First-principles data

## ordered CrHf0.5Ti0.5N2 (P2/m), +1.2% shear strain between [100] and [010]
PBE results
DOS within ~0.2 eV of EF: 0.256 states/eV per atom
spin polarisation in the vicinity of the Fermi level: -70.17 %
highest spin magnetic moment among all atomic sites: 2.331 μB
strain energy Es: 0.716 meV atom⁻¹
σ_shear: 1.966 GPa

## Ba2O6SnZr (P4/mmm), +2.4% biaxial strain in the (110) plane
PBEsol results
total (electronic + ionic) dielectric constant: 42.6

## AuCl (P6_3mc)
PBEsol results
cell volume per atom: 21.8 A^3/atom

## Al2BaHfO6 (P4/mmm)
LDA results
computed Eg: 2.02 eV

## ordered Ga0.75Al0.25P0.75As0.25 (Cm), +3% biaxial strain in the (001) plane
HSE06@PBE results
computed Eg: 1.67 eV

## O6PbSrTiZr (F-43m)
PET-OMat-S+D3(BJ) (machine-learned potential) results
cell volume per atom: 13.2 A^3/atom

## MgO2Sn (Pm), at 7.5 GPa
PBE+D3(BJ) results
cell volume per atom: 13.9 A^3/atom

## GaTi2 (P6_3/mmc), -1% uniaxial strain along [11-20]
PET-OMat-S (machine-learned potential) results
strain energy Es: 0.797 meV atom⁻¹
applied uniaxial stress (σ > 0 for tension): -1.533 GPa

## OsSi (Pm-3m)
PBEsol results
remark: without LO-TO splitting
highest-frequency Γ mode without LO–TO splitting: 249 cm-1

## In5GaNAs5 (P3m1)
optB88-vdW results
cell volume per atom: 27.0 A^3/atom

## IrO4Ru (P-42_1m), -1.5% biaxial strain in the (110) plane
BLYP results
DOS within ~0.4 eV of EF: 0.473 states/eV per atom

## YNbO4 (Cmmm), at 5 GPa
r2SCAN results
computed Eg: 2.74 eV
experiment: YNbO4 (C2/c) at ambient pressure: band gap 4.1 eV

## InSb (P6_3/mmc)
revTPSS results
DOS within ~0.4 eV of EF: 0.535 states/eV per atom
relative energy vs. the wurtzite polymorph: 67.35 meV atom⁻¹

## α-BeCl2
PBE+D3(BJ) results
lattice constant a: 5.185 angstrom
cell parameter along the b axis: 9.799 angstrom
unit cell dimension c: 5.208 angstrom
mass per unit volume: 2.006 g/cm^3
mean nearest-neighbour (NN) spacing: 2.032 angstrom
experiment: a = 5.285, b = 9.807, c = 5.227 Å (diffraction, on the paper's own axes), density 1.9 g/cm³ (orthorhombic, 298 K)

## ordered Hf0.5Zr0.5N (P4/mmm)
WC+SOC results
DOS within ~0.2 eV of EF: 0.302 states/eV per atom
average Fermi velocity: 10.28 10⁵ m/s

## Cu2LiP2 (I4/mmm)
PBE+D3(BJ) results
cell volume per atom: 13.9 A^3/atom
experiment: volume 14.43 Å³/atom (diffraction)

## PdPtSSe3 (P2_1), -1.5% uniaxial strain along [010]
HSE06@PBE results
computed direct band gap: 1.589 eV

## ordered Ta0.5Nb0.5P (Pc), -0.75% biaxial strain in the (001) plane
PBEsol results
cell volume per atom: 15.4 A^3/atom

## C5NbTa2V2 (Immm), -1.2% uniaxial strain along [010]
PBE results
distance from V to its farthest first-shell neighbor: 2.188 angstrom
mean lateral strain ε_lat: 0.197 %

## Ir3Pa (Pm-3m), -1.2% biaxial strain in the (001) plane
WC results
DOS within ~0.2 eV of EF: 0.474 states/eV per atom
average Fermi velocity: 6.264 10⁵ m/s

## AgAuTi6 (P4/mmm), P4/mmm order with 33% unlike pairs
PET-OMat-S (machine-learned potential) results
energy difference ΔE with respect to the Fm-3m ordered configuration: 0.130 meV atom⁻¹

## Pt2Mo-type MoNi2 (Immm)
PBEsol results
mass per unit volume: 9.929 g/cm^3
mean nearest-neighbour (NN) spacing: 2.521 angstrom
lattice constant a: 2.591 angstrom
cell parameter along the b axis: 3.614 angstrom
unit cell dimension c: 7.620 angstrom
mean Mo-site bond distance (CN = 12): 2.565 angstrom

## GeTi (F-43m)
PET-MAD-S 1.6 (machine-learned potential) results
cell volume per atom: 24.5 A^3/atom

## N4Nb3V (Pm-3m)
PBE results
magnetic moment: 0.14 μ_B/atom